Computed values

1. CuGa3P2Se2 (P-4m2): WC conduction-band effective mass 0.07 mₑ
2. Be2CdZnSe4 (P3m1): GAM heat of formation -0.3 eV atom⁻¹
3. CdAl4P4Te (R3m), +1% uniaxial strain along [11-20]: r²SCAN theoretical energy band gap 0.5 eV
4. Al3InP3As (Pmm2), (001)-plane biaxial strain: +1.5%, cell clamped out of plane: HISS theoretical energy band gap 2.4 eV
5. Zr3SSe5 (P3m1), (0001) in-plane biaxial strain of +1%: r2SCAN+D3(BJ) softest optical mode frequency at q = 0 (negative if unstable) 20.99 cm⁻¹
6. Mo4W2TaTi (P4/mmm): PET-MAD-S 1.6 (machine-learned potential) G_VRH 87.70 GPa, E_VRH 228.2 GPa, elastic constant C11 304.5 GPa, elastic constant C12 144.9 GPa, elastic constant C13 124.1 GPa, elastic constant C33 327.1 GPa
7. CrRbS2 (R3m): WC magnetic moment per atom 0.8 μB per atom
8. NbHfN2 (Pmma): HSE density of states within about 0.2 eV of the Fermi energy 0.301 states/eV per atom
9. TiPS (P4/nmm), lattice parameters set to ZrPS values: HISS theoretical energy band gap 0.0 eV
10. wurtzite cadmium(II) telluride, uniaxial [0001] strain of -1%: HSE volume per atom 35 A^3/atom; vs lab value: unstrained CdTe (F-43m): volume = 34.01 Å³/atom (diffraction)
11. Pd2SiGe2 (Cm): r²SCAN B0 109 GPa
12. PbNiScLi (F-43m): GGA-PBEsol theoretical energy band gap 0.4 eV